Simulation summary

MoMnIrSi (F-43m, no. 216)
functional: DFT (PBEsol)
enthalpy of formation: -0.41 eV/atom

MgZrSe2 (P63/mmc, no. 194)
functional: hybrid DFT (HSE06)
theoretical minimum direct band gap: 1.278 eV

MgScPt (P-62m, no. 189), (10-10) facet, 18.4 Å film
functional: hybrid DFT (HSE06)
remark: doubtful: it includes the strain energy of another functional's geometry
surface energy σ: 1.28 J/m²

monoclinic yttrium sesquioxide (C2/m, no. 12), point defect Ta_Y (site 2 of 3), 1 in 18
functional: DFT (LDA)
remark: doubtful: the moment doesn't fit the electron count, so bands are partly filled on this k-mesh
total magnetization of the cell: 1.873 μ_B
maximum spin magnetic moment on a single atom: 0.785 μ_B

FrCrSe2 (R3m), As substituting for Se (site 1 of 2), 1 in 14
functional: optPBE-vdW
theoretical widest band gap in the vicinity of the Fermi level: 0.446 eV
theoretical HOMO-LUMO gap: 0.181 eV

ScHfZr2 (P4/mmm, no. 123), neutral point defect V_Sc, 32-atom cell, from the pure elements
functional: MACE-MPA-0 (machine-learned potential)
ΔE_f: 2.24 eV

Hg2ZnTe3 (I-4m2, no. 119)
functional: PET-MAD-S 1.6 (machine-learned potential)
min. optical phonon freq. at Γ (imag. as negative): 22.47 1/cm

scandium pyrosilicate (P21/c, no. 14)
functional: DFT (r2SCAN)
cell volume per atom: 11.4 Å³ per atom
lab value: Sc2Si2O7 (C2/m): volume = 11.47 Å³/atom (diffraction)